{"formula": "tetragonal manganese aluminum telluride (MnAl₂Te₄)", "sg": "I4̄2m", "xc": "MACE-MPA-0 (machine-learned potential)", "mean atomic volume [Å³ per atom]": 32.3}
{"formula": "A15 AuV₃", "xc": "r²SCAN", "mean atomic volume [Å³ per atom]": 14.2, "observed": "AuV3 (Pm-3m): volume 15.57 Å³/atom (diffraction)"}
{"formula": "orthorhombic AlCsSeTe", "sg": "Fmmm", "xc": "optB88-vdW", "directionally averaged hole effective mass (harmonic mean) [m₀]": 0.579}
{"formula": "cubic La-Ni-Pb compound La₁₂Ni₆Pb", "sg": "Im3̄", "xc": "PBE", "net magnetic moment μ [μ_B/atom]": 0.00}
{"formula": "tungsten sulfide (WS₂)", "case": "free-standing 2D crystal, +1% in-plane biaxial strain", "xc": "rev-vdW-DF2", "theoretical electronic band gap [eV]": 0.00}
{"formula": "monoclinic platinum palladium nickel silicide (PtPd₂NiSi₄)", "sg": "Pm", "xc": "r²SCAN", "remark": "doubtful: it includes the strain energy of another functional's geometry", "E_f [eV per atom]": -0.53}
{"formula": "cubic perovskite SnSrO₃", "xc": "rigid-ion Morse (force field)", "Hill-averaged shear modulus GH [GPa]": 92.96, "Hill-averaged Young's modulus [GPa]": 232.4, "c11 [GPa]": 288.3, "c12 [GPa]": 88.62, "c44 [GPa]": 88.62, "VRH Poisson's ratio": 0.250}
{"formula": "trigonal ordered Ga₀.₅Al₀.₅As₀.₅Sb₀.₅", "sg": "P3m1", "xc": "PBEsol+D3(BJ)", "mean atomic volume [Å³ per atom]": 25.0}
{"formula": "cubic ordered Ba₀.₅Sr₀.₅TiO₃", "sg": "Fm3̄m", "case": "under uniaxial strain of +1.6% in the [001] direction, other dimensions fixed", "xc": "PET-OMat-S (machine-learned potential)", "E_strain [meV per atom]": 2.792, "longitudinal stress in uniaxial tension (+) or compression (−) [GPa]": 4.284}
{"formula": "rhombohedral lithium molybdenum carbide (LiMoC₂)", "sg": "R3̄m", "xc": "r²SCAN", "mean atomic volume [Å³ per atom]": 10.6}
{"formula": "WSSe", "case": "free-standing 2D crystal, -2.4% in-plane biaxial strain", "xc": "Stillinger-Weber (force field)", "E_strain [meV per atom]": 17.05, "mean in-plane stress (σxx + σyy)/2 (negative in compression) [N/m]": -4.021}
{"formula": "orthorhombic yttrium scandium nitride (YSc₂N₃)", "sg": "Cmcm", "case": "under uniaxial strain of -2.25% in the [010] direction, other dimensions fixed", "xc": "PBE", "theoretical minimum direct band gap [eV]": 0.538}